With DFT (PBEsol), we obtain for tetragonal Ba$_{2}$HfZrO$_{6}$ (P4/mmm) (+1.5% uniaxial strain along [001]) an a-axis lattice constant of 4.160 Å, a c of 8.472 Å, a calculated density of 7.253 g/cm³, an average distance from each atom to its closest neighbor of 2.257 Å, a minimum first-shell coordination distance d$_{min}$ of Hf of 2.080 Å and a maximum first-shell bond length around hafnium of 2.101 Å.
Calculations on tetragonal Hf$_{2}$Nb$_{2}$CrN$_{5}$ (I4/mmm) with DFT (PBEsol) yield an a-axis lattice constant of 3.107 Å, a c of 21.84 Å, a calculated density of 10.47 g/cm³, an average distance from each atom to its closest neighbor of 2.114 Å, a minimum first-shell coordination distance d$_{min}$ of N of 2.041 Å and a maximum first-shell bond length around nitrogen of 2.317 Å.
Calculations on trigonal Sn$_{2}$Ge$_{7}$C$_{3}$ (P3m1) with DFT (PBE) yield a mean atomic volume of 19.7 Å^3/atom.
Calculations on InB3As4 (P-43m) with DFT (LDA) yield a frequency of the lowest Γ-point optical mode (negative values denote imaginary frequencies) of 90.71 1/cm.
Calculations on tetragonal Cu$_{5}$Cl$_{4}$Br (I4/mmm) with DFT (PBEsol) (remark: doubtful: the gap is so narrow that the bands may be inverted) yield a hole effective mass m$_{h}$* harmonically averaged over directions of 0.643 m_0.
With DFT (PBEsol), we obtain for a sheet of WZrS4 (on the lattice of WMoS4) an average distance from each atom to its closest neighbor of 2.423 Å, a geometric thickness (center to center of the outermost atoms) of 3.265 Å and a mean Zr-site bond distance (CN = 8) of 2.656 Å.
With PET-OMAD-S (machine-learned potential), we obtain for hexagonal cesium magnesium trichloride (-4.5% biaxial strain in the (0001) plane) (remark: without LO-TO splitting) a maximum zone-center phonon frequency (no LO-TO splitting) of 386 1/cm.
With DFT (PBEsol), we obtain for rhombohedral CdZnS$_{2}$ (R3m) an energy relative to the P3m1 phase of -0.89 meV per atom.
Calculations on PrNi4Bi12 (Im-3) with DFT (PBE) yield a formation energy from the elements of -0.11 eV atom⁻¹.
With DFT (LDA), we obtain for rhombohedral Al$_{6}$MoO$_{12}$ (R$\bar{3}$) (+3.38% shear strain between [11-20] and [1-100]) (remark: doubtful) a hole effective mass m$_{h}$* harmonically averaged over directions of 0.992 m_0.
Calculations on orthorhombic Sc$_{2}$ZrAs$_{2}$Se$_{2}$ (Pmmm) with DFT (LDA) yield a DOS near E$_{F}$ (about ±0.2 eV) of 0.401 states/eV per atom.
Calculations on NbP (I41md) with hybrid DFT (HSE06) (remark: doubtful: the step to a band edge, which was taken from another method's bands, may not hold here) yield a calculated energy gap of 0.00 eV. Experimentally, it has a band gap of 0 eV (a metal, no gap).